Computed values

HSE predicts that the magnesium cadmium sulfide MgCdS₂ (#123) (12 GPa) has a change in volume of -10.90 %.

r²SCAN gives Co₂Pt₂Rh₃ intermetallic (#160) a net moment of 0.78 μB per atom.

HSE predicts that the gadolinium platinum germanide GdPt₃Ge (#99) (same cell size and shape as ScPt₃Ge) has a theoretical band gap of 0.00 eV.

HSE06+D3 predicts that ZrAs₂O₆F₂ (#164) (same cell size and shape as ZrP₂O₆F₂) has a theoretical smallest direct gap of 6.234 eV.

HSE predicts that Sr4CuAuAs2 (P4/mmm) (P4/mmm order with 100% unlike pairs) has a theoretical band gap of 0.47 eV.

r²SCAN gives Ti₃NbRu₂ intermetallic (#123) a volume of 15.4 Å³ per atom.

LDA gives Na2TaBiO6 (R3) a hole mass (harmonic mean over directions) of 4.118 m_e.

HSE predicts that hexagonal close-packed metallic rhodium has a volume of 13.5 Å³ per atom. In experiments on Rh (Fm-3m), the volume is 13.75 Å³/atom (diffraction).

MACE-MPA-0 (machine-learned potential) predicts that the zirconium nickel oxide Zr₃NiO (#63) (+0.75% (010) biaxial strain) has an energy relative to the unstrained cell of 1.121 meV/atom and a mean in-plane stress, positive in tension of 1.446 GPa.

rVV10 gives C₂H₈CdN₂O₄Te₂ (#14) (8 GPa) a hole mass (harmonic mean over directions) of 1.378 m_e.

HSE predicts that molybdenum(IV) oxide (#60) has a theoretical band gap of 0.00 eV.

r²SCAN gives the vanadium titanium tantalum germanide VTiTaGe₃ (#44) (5 GPa) a longest distance from Ge to its first shell of neighbours of 2.599 Å and a change in volume of -3.354 %.

r²SCAN gives Ir₂Co₃PtAl₂ intermetallic (#47) (+0.5% (001) biaxial strain) a volume of 13.2 Å³ per atom.

HSE06+D3(BJ) predicts that VSn4Te10 (P-3m1) (-2% uniaxial strain along [11-20]) has a volume of 28.2 Å³ per atom.

AM05 gives nickel orthogermanate (#227) (2.5 GPa) a theoretical band gap of 0.46 eV.

GGA-PBEsol gives gadolinium trifluoride (#194) (remark: doubtful) a largest spin moment on one atom of 6.822 μB.

r²SCAN gives In₅AlP₄Sb₂ (#156) an energy of formation of -0.30 eV per atom.

r²SCAN predicts that the silver copper sulfide Ag₃CuS₂ (#88) (+1.6% (001) biaxial strain) has a median energy of the optical transitions of 4.145 eV, an energy relative to the unstrained cell of 0.930 meV/atom and a mean in-plane stress, positive in tension of 0.572 GPa.

LDA gives AgCrTeF₂ (#123) (parallel magnetic moments) a density of states within about 0.4 eV of the Fermi level of 0.328 states/eV per atom, a spin polarisation near the Fermi level of 67.08 % and a largest spin moment on one atom of 2.663 μB.

HSE gives Co2BiSbO6 (R-3) (spins ferromagnetic) a net moment of 0.60 μB per atom.

LAK gives sudburyite (palladium monoantimonide) a volume of 22.3 Å³ per atom. Experimentally, it has a volume of 20.10 Å³/atom (diffraction).

B3LYP predicts that Pb₄HgSeTe₄ (#139) has a theoretical smallest direct gap of 1.681 eV and a median energy of the optical transitions of 2.890 eV.

AM05 gives Na2LiNiH6 (Fm-3m) (at 9 GPa) a density of states within about 0.2 eV of the Fermi level of 0.255 states/eV per atom.

SevenNet-l3i5 (machine-learned potential) gives Y3FeAl5 (P-62m) (remark: not the ground state; without LO-TO splitting) a top optical phonon of 265 cm⁻¹.